Nb2TiZnO8 (P2) by HSE06 => electronic permittivity 5.25, refractive index 2.29, birefringence 0.212, reflectance below the gap 0.154, electronic polarisability 18.5 Å³ per formula unit
KLiSi2O5 (P21) by HSE06 => electronic permittivity 2.35, refractive index 1.53, birefringence 0.013, reflectance below the gap 0.044, electronic polarisability 8.72 Å³ per formula unit; vs experimental value: KLiSi2O5 (phase not stated): refractive index = 1.536 (at 589 nm, least principal value)
Bi2GeO5 (Cmc21) by r2SCAN => electronic permittivity 4.84, ionic permittivity 27.8, refractive index 2.20, birefringence 0.089, reflectance below the gap 0.140, electronic polarisability 15.7 Å³ per formula unit
FeNdO3 perovskite by HSE06 => electronic permittivity 5.13, refractive index 2.27, birefringence 0.027, reflectance below the gap 0.150, electronic polarisability 8.26 Å³ per formula unit; vs experimental value: electronic permittivity = 5.53 (orthorhombic perovskite, single crystal, along b, 300 K, IR reflectivity above phonon frequencies), size of the birefringence = 0.08 (single crystal, at 0-2.0 THz, between a and c axes, negligible temperature dependence, THz time-domain spectroscopy)
W3Sc2O12 (Pbcn) by r2SCAN => electronic permittivity 3.01, ionic permittivity 4.54, refractive index 1.73, birefringence 0.027, reflectance below the gap 0.072, electronic polarisability 29.9 Å³ per formula unit
C11H10Cl2N4OZn (Fdd2) by r²SCAN and r²SCAN+rVV10 => electronic permittivity 2.74, ionic permittivity 1.15, refractive index 1.66, birefringence 0.065, reflectance below the gap 0.061, electronic polarisability 30.3 Å³ per formula unit
MgH2Se2O6 (P21/c) by HSE06 => electronic permittivity 2.83, refractive index 1.68, birefringence 0.076, reflectance below the gap 0.065, electronic polarisability 12.0 Å³ per formula unit
Ta2SrLi2O7 (I4/mmm) by r2SCAN => electronic permittivity 4.23, ionic permittivity 48.2, refractive index 2.06, birefringence 0.076, reflectance below the gap 0.120, electronic polarisability 17.5 Å³ per formula unit
ZnCd3Te4 (P-43m) by r²SCAN and r²SCAN+rVV10 => electronic permittivity 7.61, ionic permittivity 2.90, refractive index 2.76, birefringence 0.000, reflectance below the gap 0.219, electronic polarisability 43.2 Å³ per formula unit
SnMnBa2O6 (Fm-3m) by r²SCAN+U and HSE06 => electronic permittivity 5.53, ionic permittivity 15.7, refractive index 2.35, birefringence 0.000, reflectance below the gap 0.163, electronic polarisability 18.6 Å³ per formula unit
BaLaAgSe3 (Cmcm) by HSE06 => electronic permittivity 6.20, refractive index 2.49, birefringence 0.132, reflectance below the gap 0.182, electronic polarisability 26.0 Å³ per formula unit
ThOS (P4/nmm) by r2SCAN => electronic permittivity 6.70, ionic permittivity 18.0, refractive index 2.59, birefringence 0.082, reflectance below the gap 0.196, electronic polarisability 8.37 Å³ per formula unit
CuYPbS3 (Pnma) by r2SCAN => electronic permittivity 8.64, refractive index 2.94, birefringence 0.134, reflectance below the gap 0.242, electronic polarisability 22.4 Å³ per formula unit, highest polar longitudinal frequency 306 cm-1
Ta2Ca3Na2O9 (R32) by r2SCAN => electronic permittivity 3.35, ionic permittivity 9.08, refractive index 1.83, birefringence 0.064, reflectance below the gap 0.086, electronic polarisability 23.5 Å³ per formula unit
Mo2WTe6 (P-6m2) by r²SCAN and r²SCAN+rVV10 => electronic permittivity 14.1, ionic permittivity 0.92, refractive index 3.76, birefringence 1.585, reflectance below the gap 0.336, electronic polarisability 46.5 Å³ per formula unit
IrCrSrO6 (P312) by r²SCAN+U and HSE06 => electronic permittivity 6.26, ionic permittivity 6.78, refractive index 2.50, birefringence 0.869, reflectance below the gap 0.184, electronic polarisability 18.4 Å³ per formula unit
Ru2SbAs3 (Pm) by r2SCAN => electronic permittivity 20.9, ionic permittivity 13.1, refractive index 4.57, birefringence 0.815, reflectance below the gap 0.411, electronic polarisability 22.5 Å³ per formula unit
Ba2Si3O8 (P21/c) by r2SCAN => electronic permittivity 2.68, ionic permittivity 5.66, refractive index 1.64, birefringence 0.026, reflectance below the gap 0.058, electronic polarisability 17.6 Å³ per formula unit; vs experimental value: refractive index = 1.645 (at 589 nm, greatest principal value)
Tl2Se3 (C2/c) by HSE06 => electronic permittivity 12.8, refractive index 3.58, birefringence 0.807, reflectance below the gap 0.317, electronic polarisability 26.2 Å³ per formula unit
CdMg3Te4 (P-4m2) by r²SCAN and r²SCAN+rVV10 => electronic permittivity 5.48, ionic permittivity 2.40, refractive index 2.34, birefringence 0.015, reflectance below the gap 0.161, electronic polarisability 38.5 Å³ per formula unit
Sr6ScGa(BO3)6 (R-3) by r2SCAN => electronic permittivity 3.12, ionic permittivity 7.23, refractive index 1.77, birefringence 0.024, reflectance below the gap 0.077, electronic polarisability 37.6 Å³ per formula unit
Sr2OTe (P4/nmm) by HSE06 => electronic permittivity 4.69, refractive index 2.17, birefringence 0.085, reflectance below the gap 0.136, electronic polarisability 14.1 Å³ per formula unit
PtCu2Ho2Ba3O10 (C2/m) by HSE06 => electronic permittivity 4.35, refractive index 2.09, birefringence 0.158, reflectance below the gap 0.124, electronic polarisability 32.3 Å³ per formula unit
Hg3AsSe4I (P63mc) by r²SCAN and r²SCAN+rVV10 => electronic permittivity 8.32, ionic permittivity 8.01, refractive index 2.88, birefringence 0.543, reflectance below the gap 0.235, electronic polarisability 44.0 Å³ per formula unit
NH4V(NH3)O(PO4) (P21) by HSE06 => electronic permittivity 2.74, refractive index 1.66, birefringence 0.056, reflectance below the gap 0.061, electronic polarisability 11.9 Å³ per formula unit
CN (Pnnm) by HSE06 => electronic permittivity 4.81, refractive index 2.19, birefringence 0.130, reflectance below the gap 0.140, electronic polarisability 1.64 Å³ per formula unit; vs experimental value: CN (Pbca): refractive index = 1.462 (film, at 670 nm, 100 K, two-laser interferometry)
Mg2CaS3 (P-3m1) by r2SCAN => electronic permittivity 4.86, ionic permittivity 8.89, refractive index 2.21, birefringence 0.008, reflectance below the gap 0.141, electronic polarisability 15.6 Å³ per formula unit
CdAg2GeTe4 (I-4) by r²SCAN and r²SCAN+rVV10 => electronic permittivity 11.7, ionic permittivity 2.22, refractive index 3.42, birefringence 0.085, reflectance below the gap 0.300, electronic polarisability 47.2 Å³ per formula unit
Ga2SrS4 (Fddd) by r2SCAN => electronic permittivity 4.83, ionic permittivity 3.86, refractive index 2.20, birefringence 0.218, reflectance below the gap 0.140, electronic polarisability 22.2 Å³ per formula unit
W2LuCsO8 (P2/c) by HSE06 => electronic permittivity 3.54, refractive index 1.88, birefringence 0.148, reflectance below the gap 0.093, electronic polarisability 19.6 Å³ per formula unit
InMgAgF6 (P42nm) by HSE06 => electronic permittivity 2.23, refractive index 1.49, birefringence 0.028, reflectance below the gap 0.039, electronic polarisability 8.64 Å³ per formula unit
Sm2O2Se (P-3m1) by r2SCAN => electronic permittivity 5.19, ionic permittivity 8.33, refractive index 2.28, birefringence 0.009, reflectance below the gap 0.152, electronic polarisability 12.9 Å³ per formula unit